formula; space group; case; measured; method; remark; result
W2RuPt; Pmmm; -; -; DFT (PBEsol); -; B_0 323 GPa
InAl₅; P4/mmm; -; -; DFT (PBEsol); without LO-TO splitting; highest optical phonon frequency at Γ 309 1/cm
AgErTe₂; R3̄m; -; -; hybrid DFT (HSE06); -; largest local magnetic moment (spin contribution) 3.011 μB
Y₄SiGeS₂; I4̄m2; -; -; DFT (PBEsol); -; cell volume per atom 22.4 Å³/atom
Ru2Ga3; I4/mmm; -; -; r²SCAN+D3(BJ)-ATM+SOC; -; theoretical E_gap 0.00 eV
Y₂CoRh₂Ge; C2/m; -; -; BEEF-vdW; -; "density of states N(E) averaged over approximately E_F ± 0.4 eV 0.785 states/eV per atom; highest zone-center phonon frequency of the computed cell 276.2 1/cm"
AuAl; P4/nmm; -; -; AM05; -; density of states N(E) averaged over approximately E_F ± 0.4 eV 0.276 states/eV per atom
Co2B; I4/mcm; +1.6% biaxial strain in the (001) plane, other dimensions held; unstrained Co2B (tetragonal CuAl2-type, I4/mcm): ordered moment = 0.8 μB (for Co); AM05+SOC; -; "density of states N(E) averaged over approximately E_F ± 0.2 eV 1.148 states/eV per atom; largest local magnetic moment (spin contribution) 1.050 μB; maximum on-site orbital magnetic moment (absolute value) 0.040 μB"
BaSr₂S₃; Immm; -; -; DFT-LDA; without LO-TO splitting; highest optical phonon frequency at Γ 229 1/cm
Sr₂CN₂BrI; Cm; -; -; DFT (PBEsol); -; "lowest ω_opt(Γ) (< 0 if imaginary) 59.10 1/cm; mean electronic dielectric constant ε_∞ 3.580; polarization-averaged long-wavelength refractive index 1.892"
Rh₄Sn₃Pb₅; P4̄3m; uniaxial [110] strain of +2.4%, laterally clamped; -; hybrid DFT (HSE06); -; theoretical E_gap 0.00 eV
Na2WOCl5; I4mm; -; -; DFT (r2SCAN); -; E_form -1.58 eV per atom
ScCu₂Zn; Fm3̄m; -; -; TM; -; E_form -0.22 eV per atom
Ti2Ir2Rh3Pt; Fmmm; -; -; WC; -; theoretical E_gap 0.00 eV
Y2S2Se; Immm; -; -; DFT (PBEsol); without LO-TO splitting; highest optical phonon frequency at Γ 306 1/cm
γ-trisilicon tetranitride; Fd3̄m; [001]–[110] shear strain: +1.8%; unstrained Si3N4 (cubic spinel, Fd-3m): band gap = 4.8 eV (powder, soft X-ray absorption and emission spectroscopy); OFR2; -; theoretical E_gap 3.25 eV
Be₂Sn₂P₃Bi; C2; -; -; hybrid DFT (HSE06); -; theoretical E_gap 0.69 eV
PdV; Pm3̄m; -; -; vdW-DF2; -; "density of states N(E) averaged over approximately E_F ± 0.2 eV 1.542 states/eV per atom; largest local magnetic moment (spin contribution) 1.849 μB"
Ce3CrN; Pm-3m; -; -; PBEsol+SOC; -; "density of states N(E) averaged over approximately E_F ± 0.2 eV 2.455 states/eV per atom; largest local magnetic moment (spin contribution) 3.360 μB; maximum on-site orbital magnetic moment (absolute value) 0.190 μB"
GaSbTa2O8; P2; -; -; DFT-LDA; -; theoretical E_gap 2.09 eV
SiSn; R-3m; -0.5% uniaxial strain along [0001]; -; LAK; -; density of states N(E) averaged over approximately E_F ± 0.2 eV 0.146 states/eV per atom
LiCuGa₂Se₄; I4̄2m; -; -; PET-OMat-S (machine-learned potential); -; lowest ω_opt(Γ) (< 0 if imaginary) 66.70 1/cm
Cu2InGaS4; I-4; +1.8% shear strain between [001] and [110]; -; DFT (r2SCAN); -; lowest ω_opt(Γ) (< 0 if imaginary) 75.91 1/cm
SrPbS₂; R3̄m; -; -; DFT-LDA; -; lowest ω_opt(Γ) (< 0 if imaginary) 72.27 1/cm